Calculated properties

Compound  Symmetry  Case  Method  Remark  Volume [Å³ per atom]  experiment
ordered Hf₀.₅Ti₀.₅Sn₀.₅Si₀.₅O₄  I4̄m2, No. 119  at 4 GPa  r2SCAN  -  11.2  -
YScN₂  P4/mmm, No. 123  -  PET-OMat-S (machine-learned potential)  -  13.2  -
InAlO3  R-3c  -  MACE-MPA-0 (machine-learned potential)  -  10.3  -
Sr2TiNbO6  P4/mmm  -3% biaxial strain in the (001) plane  RPBE  -  12.6  -
In₂GaN₃  P3̄m1, No. 164  +0.75% biaxial strain in the (10-10) plane  LDA  -  11.3  -
GeNi₄O₇  P6₃, No. 173  -  PBE+U  -  10.5  -
AgInGa₂  C2/m, No. 12  -  PET-OMAD-S (machine-learned potential)  -  19.3  -
GeS₂  I4̄2d, No. 122  -  PBE  -  25.4  volume 22.88 Å³/atom (diffraction)
TaCrMoC₃  P3m1, No. 156  -  r2SCAN  -  10.2  -
Sr₃Zr₂O₇  I4/mmm, No. 139  -  SevenNet-0 (machine-learned potential)  -  15.5  -
Ba₂TiPbO₆  P4/mmm, No. 123  at 8 GPa  PBEsol  -  13.5  -
ordered Sn₀.₀₆₂₅Si₀.₄₃₇₅Ge₀.₅  Pm, No. 6  -2% biaxial strain in the (100) plane  PBEsol  -  21.5  -
NbSiCSn  P3m1, No. 156  -  PBE  -  17.8  -
PtSi  Pm3̄m, No. 221  at 1.5 GPa  MACE-MPA-0 (machine-learned potential)  -  14.4  PtSi (Pnma) at ambient pressure: volume 14.79 Å³/atom (diffraction)
ordered AlAs₀.₅P₀.₅  R3m, No. 160  +1.5% biaxial strain in the (11-20) plane  PBE  -  22.7  -
Li₂CuNbO₄  P6̄m2, No. 187  -  MACE-MPA-0 (machine-learned potential)  -  11.8  -
Zr₆NiZn  Pm3̄, No. 200  -  PBE  -  20.2  -
hexagonal MoP  -  -  PBE  -  14.5  volume 14.35 Å³/atom (diffraction)
SbNbC₂  P6₃mc, No. 186  -  PET-OMat-S (machine-learned potential)  -  19.9  -
fcc Ta  -  -  vdW-DF  -  19.1  Ta (P-421m): volume 18.41 Å³/atom (diffraction)
Ti₈CN₃  P2/m, No. 10  at 6 GPa  r2SCAN  -  12.2  -
NiAs-type NiBi  -  -  r2SCAN+SOC  -  19.3  -
Co3Cu3Sn2  Pmm2  -2.25% uniaxial strain along [010]  PBEsol  -  12.8  -
ScTi₄TaGa₈  C2/m, No. 12  -  PET-MAD-S 1.6 (machine-learned potential)  -  16.3  -
body-centered tetragonal In  -  -  SevenNet-0 (machine-learned potential)  doubtful  27.7  volume 25.49 Å³/atom (diffraction)
cubic SrTiO3  Pm-3m  -2% uniaxial strain along [110]  PW91  -  12.1  unstrained SrTiO3 (Pm-3m): volume 11.91 Å³/atom (diffraction)
GaAlO₃  R3c, No. 161  +0.5% biaxial strain in the (0001) plane  LDA  -  9.0  -
GaAlN2  Pmn21  -  RPBE  -  11.6  -
MgAl₄SnN₆  Cm, No. 8  -  PBEsol  -  11.5  -
PtBi₂  I4/mmm, No. 139  +2% biaxial strain in the (001) plane  PBE+D3(BJ)  -  24.6  unstrained PtBi2 (Pa-3): volume 25.09 Å³/atom (diffraction)
LiAuO  C2/c, No. 15  at 2.5 GPa  optB88-vdW  -  13.2  -
CsSrBr3  P1  at 4 GPa  PET-OMat-S (machine-learned potential)  -  37.2  -